When SnAl4O7 in Pmn21, No. 31 is calculated with r²SCAN+rVV10, the volume is 13 Å³/atom.
We ran r²SCAN on Mg2AsN3 in Cmc21 and found that its volume is 12 Å³/atom.
We ran r²SCAN on La3Cu3Sb4 in I-43d and found that its volume is 24 Å³/atom.
We ran r²SCAN+rVV10 on Y2CuSb4 in P4/nmm and found that its volume is 25 Å³/atom.
When pentatantalum trisilicide in P-62m, No. 189 (spin polarisation off) is calculated with r²SCAN, the volume is 16 Å³/atom. In the lab, Ta5Si3 (I4/mcm) shows a volume of 15.44 Å³/atom (diffraction).
We ran r²SCAN on Ag6SrSi2 in P4/mmm, No. 123 and found that its volume is 19 Å³/atom.
We ran r²SCAN+rVV10 on Sn5La in P4/mmm, No. 123 and found that its volume is 28 Å³/atom.
We ran r²SCAN on GaMnSi in I4mm, No. 107 and found that its volume is 12 Å³/atom.
We ran r²SCAN+rVV10 on Bi2O2Se in I4/mmm and found that its volume is 18 Å³/atom. As measured, Bi2O2Se (I4/mmm) has a volume of 18.49 Å³/atom (diffraction).
We ran r²SCAN on Ru3NpY2 in P4/mmm, No. 123 and found that its volume is 20 Å³/atom.
We ran r²SCAN+rVV10 on SrRuP in P4/nmm and found that its volume is 24 Å³/atom.
When Nb8In7KF48 in R-3, No. 148 is calculated with r²SCAN, the volume is 19 Å³/atom.